| crystal | symmetry | case | functional | remark | result | expt. |
|---|---|---|---|---|---|---|
| ordered In₀.₅Ga₀.₅S | - | 2D slab | r2SCAN | doubtful | electron affinity (EA) 4.23 eV | - |
| MoCr₂Si₆ | C222 | (010) plane strained biaxially by -0.5% | MACE-MPA-0+D3(BJ) (machine-learned potential) | - | mean atomic volume 12.1 Å3/atom | - |
| Na₂MnF₆ | Fm3̄m | - | PBEsol | - | formation energy per atom -2.57 eV atom⁻¹ | - |
| ordered Sn₁.₅Ge₁.₅N₄ | C2 | uniaxially strained by +0.5% along [100] | r2SCAN | - | conduction-band effective mass 0.14 m₀ | - |
| hexagonal close-packed Zr | - | uniaxially strained by +1% along [112̄0] | PBE | - | softest optical mode frequency at q = 0 (negative if unstable) 75.91 cm⁻¹ | - |
| ordered MoSSe₀.₂₅Te₀.₇₅ | P3m1 | - | rev-vdW-DF2 | - | theoretical band-gap energy 0.00 eV | - |
| LiH₂OCl | Cmcm | (100) plane strained biaxially by +0.75% | PBE | - | mean atomic volume 11.6 Å3/atom | unstrained LiH2OCl (Cmcm): volume = 11.10 Å³/atom (diffraction) |
| ordered NbAs₀.₂₅P₀.₇₅ | Pmm2 | uniaxially strained by -0.75% along [010] | PBEsol | - | mean atomic volume 15.9 Å3/atom | - |